According to DFT-HSE06, Al$_{3}$NbTi$_{2}$ (Cmmm) has a density of states N(E) averaged over approximately E$_{F}$ ± 0.2 eV of 0.479 states/eV per atom, a modulus of rigidity (Hill average) of 84.21 GPa, an E$_{VRH}$ of 208.8 GPa, a polycrystalline Poisson's ratio ν (Hill average) of 0.240, a polycrystalline longitudinal sound velocity of 7.296 km s⁻¹ and a polycrystalline shear wave velocity of 4.267 km s⁻¹.

According to DFT-HSE06, ordered Zr$_{2}$Sn$_{0.5}$Ge$_{0.5}$ (Imma) has a calculated E$_{g}$ of 0.00 eV.

At the DFT-HSE06 level, BiScS$_{3}$ (R3c) shows a calculated E$_{g}$^dir of 2.486 eV.

According to DFT-PBEsol, PdO2 (Pa-3) has a density of states N(E) averaged over approximately E$_{F}$ ± 0.4 eV of 0.670 states/eV per atom.

According to r2SCAN+SOC, AgAu (P$\bar{3}$m1) has a volume per atom of 17.3 Å³ per atom.

According to SevenNet-0 (machine-learned potential), Ag2HgGeS3Te (Cm) (+3% biaxial strain in the (001) plane) (remark: without LO-TO splitting) has a maximum zone-center phonon frequency (no LO-TO splitting) of 311 cm⁻¹.

According to DFT-r2SCAN, InCdLiSe$_{3}$ (Cm) (under biaxial strain of +2.4% in the (001) plane) has a lowest Γ-point phonon frequency excluding acoustic modes (imaginary reported as negative) of 49.97 cm⁻¹, a relative permittivity ε$_{r}$ (electronic contribution, averaged over directions) of 5.778 and a n$_{∞}$ (orientational average) of 2.404.

At the DFT-PBEsol level, AlIn$_{2}$Lu (P4/mmm) shows a resistivity ρ at 300 K of 11.3 μΩ cm.

According to DFT-HSE06, Au5Pt (P4/mmm) has a formation enthalpy of 0.01 eV atom⁻¹.

At the DFT-r2SCAN level, Zn$_{2}$BaGe$_{2}$ (I4/mmm) shows a phonon contribution to the basal-plane electrical resistivity at 300 K of 34.53 μΩ cm, a phonon-limited electrical resistivity ρ$_{c}$ at 300 K of 58.57 μΩ cm, an electron-phonon coupling parameter of 0.364 and an electron MFP at 300 K of 9.455 nm.

At the DFT-r2SCAN level, rocksalt HfN (+1.8% [110]/[001] shear strain) shows a density of states N(E) averaged over approximately E$_{F}$ ± 0.2 eV of 0.295 states/eV per atom, a mean magnitude of the group velocity on the Fermi surface of 11.11 10⁵ m/s, an energy difference ΔE with respect to the unstrained lattice of 1.406 meV per atom and a shear stress σ$_{s}$ of 2.156 GPa.

According to SCAN+rVV10, PbSr$_{2}$S$_{3}$ (P$\bar{3}$m1) has a hole conductivity effective mass (directional harmonic mean) of 0.488 mₑ.

At the RPA@r2SCAN level, TiSi$_{3}$C$_{4}$ (P$\bar{4}$m2) shows a formation enthalpy of -0.19 eV atom⁻¹.

At the DFT-HSE06 level, WAgNi4 (F-43m) shows a density of states N(E) averaged over approximately E$_{F}$ ± 0.2 eV of 0.700 states/eV per atom.

According to DFT-PBEsol, Al$_{3}$CuNiIr (P4mm) has a formation enthalpy of -0.61 eV atom⁻¹.

According to LDA+SOC, Cr$_{2}$LaSiGeC (P4mm) has a density of states N(E) averaged over approximately E$_{F}$ ± 0.4 eV of 0.868 states/eV per atom, a highest spin moment of any atom of 0.608 μ_B and a highest atom-resolved orbital moment m$_{L}$ in absolute value of 0.002 μ_B.

Measurements on LaVO4 (P21/c) find a volume of 13.90 Å³/atom (293 K, diffraction). According to DFT-PBEsol, LaVO4 (I41/a) (started as I41/a) has a volume per atom of 13.2 Å³ per atom.

At the DFT-PBEsol level, ZnPtLa$_{2}$N (P4/mmm) shows a volume per atom of 20.0 Å³ per atom.

At the DFT-r2SCAN level, ordered PbCdS$_{1.5}$Se$_{0.5}$ (R$\bar{3}$m) shows an effective mass of electrons of 0.22 mₑ.

According to DFT-PBEsol, GaSc$_{3}$Ca$_{2}$Te$_{8}$ (Pm) has a lowest Γ-point phonon frequency excluding acoustic modes (imaginary reported as negative) of -33.75 cm⁻¹.

According to DFT-r2SCAN, Pb$_{4}$MgSe$_{3}$S$_{2}$ (Immm) has a formation enthalpy of -0.81 eV atom⁻¹.

At the DFT-r2SCAN level, ordered Zr$_{0.5}$Ti$_{1.5}$PSe$_{2}$ (Pm) shows a density of states N(E) averaged over approximately E$_{F}$ ± 0.4 eV of 0.377 states/eV per atom.

At the HSE12 level, Ca$_{2}$HFCl$_{2}$ (P$\bar{4}$m2) shows an elastic constant C$_{13}$ of 37.63 GPa, an elastic constant C$_{33}$ of 40.66 GPa, an elastic constant C$_{44}$ of 32.46 GPa, a polycrystalline Poisson's ratio ν (Hill average) of 0.268, a polycrystalline longitudinal sound velocity of 5.303 km s⁻¹ and a polycrystalline shear wave velocity of 2.986 km s⁻¹.

According to DFT-HSE06, SnCuAgSc (F$\bar{4}$3m) has a compression modulus of 95 GPa.

At the DFT-r2SCAN level, BiLa$_{6}$Se$_{12}$ (R$\bar{3}$) shows a formation enthalpy of -1.81 eV atom⁻¹.

At the DFT-HSE06 level, V2BC (Amm2) shows a calculated E$_{g}$ of 0.00 eV.

At the PET-OMat-S (machine-learned potential) level, V$_{4}$Nb$_{2}$N$_{3}$ (C2) shows a lowest Γ-point phonon frequency excluding acoustic modes (imaginary reported as negative) of 140.6 cm⁻¹.

According to HSEsol, GaLi$_{3}$ (Fm$\bar{3}$m) has a lowest Γ-point phonon frequency excluding acoustic modes (imaginary reported as negative) of 209.9 cm⁻¹.

At the DFT-r2SCAN level, 33R-SiC ((11$\bar{2}$0) in-plane biaxial strain of +1%, no out-of-plane cell relaxation) shows a lowest Γ-point phonon frequency excluding acoustic modes (imaginary reported as negative) of 85.00 cm⁻¹.

According to DFT-HSE06, Zr$_{2}$Se (P4/nmm) has a density of states N(E) averaged over approximately E$_{F}$ ± 0.2 eV of 0.355 states/eV per atom.

According to MS-PBEl, V$_{2}$HfSi$_{6}$ (C222) has a formation enthalpy of -0.38 eV atom⁻¹.

According to MACE-MPA-0 (machine-learned potential), GeSO (Cm) (remark: doubtful: it includes the strain energy of another functional's geometry) has a formation enthalpy of -0.85 eV atom⁻¹.